{"formula": "ZnYbSbF", "sg": "P4/nmm", "case": "fixed EuZnSbF cell", "xc": "DFT (PBEsol)", "median optical transition energy [eV]": 3.378}
{"formula": "Nb2AgCo3", "sg": "R-3m", "xc": "MACE-MPA-0 (machine-learned potential)", "lowest Γ-point phonon frequency excluding acoustic modes (imaginary reported as negative) [1/cm]": -35.92}
{"formula": "VMoP2", "sg": "P-6m2", "xc": "PET-MAD-S 1.6 (machine-learned potential)", "E_form [eV per atom]": -0.8}
{"formula": "alpha2-AlTi3", "xc": "N12", "average volume per atom [Å^3/atom]": 16, "experimental value": "volume = 16.72 Å³/atom (300 K, diffraction)"}
{"formula": "AgRh5P", "sg": "P4/mmm", "xc": "DFT (PBEsol)", "reflectivity R(λ = 589 nm) [%]": 68.69, "RI at 589 nm": 1.893, "k (589 nm)": 3.977, "RI at 193 nm": 1.400, "k (193 nm)": 1.636}
{"formula": "Ga2InPdLa", "sg": "Imm2", "xc": "PET-OMat-S (machine-learned potential)", "bulk modulus B0 [GPa]": 74}
{"formula": "ZnAl2SnN4", "sg": "Pm", "case": "+2% biaxial strain in the (001) plane, other dimensions held", "xc": "DFT (PBEsol)", "theoretical bandgap [eV]": 0.7}
{"formula": "SiCl3", "sg": "R-3", "case": "-2.4% isotropic strain within the (0001) plane", "xc": "rev-vdW-DF2", "effective mass of electrons [m_e]": 1.37}
{"formula": "ScKFr2Cl6", "sg": "Fm-3m", "xc": "r2SCAN meta-GGA", "theoretical minimum vertical band gap [eV]": 4.569}
{"formula": "Ru3PtPdNi7", "sg": "Fmmm", "xc": "r2SCAN meta-GGA", "DOS near EF (about ±0.4 eV) [states/eV per atom]": 1.645}
{"formula": "C40 TiSi2", "xc": "RPA@r2SCAN", "E_form [eV per atom]": -0.4, "experimental value": "TiSi2 (Fddd): formation enthalpy = -170 kJ/mol (give or take 0.029, by high-temperature calorimetry)"}
{"formula": "Sc2BaTe4O12", "sg": "P-1", "case": "-2.4% [100] uniaxial strain", "xc": "sX-LDA", "theoretical bandgap [eV]": 4.4}
{"formula": "L10 MnPt", "case": "+3% isotropic strain within the (100) plane", "xc": "DFT (PBEsol)", "magnetic moment per atom [μB/atom]": 0.0}
{"formula": "AlFe2V", "sg": "Fm-3m", "case": "+0.5% isotropic strain within the (001) plane", "xc": "SCAN", "theoretical minimum vertical band gap [eV]": 0.614}
{"formula": "Au3GeS4", "sg": "Pmn2_1", "xc": "r2SCAN-L", "remark": "doubtful: it includes the strain energy of another functional's geometry", "E_form [eV per atom]": 0.0}
{"formula": "Al5Co4Mn", "sg": "P4/mmm", "case": "-0.75% [100] uniaxial strain", "xc": "DFT (PBEsol)", "average volume per atom [Å^3/atom]": 11}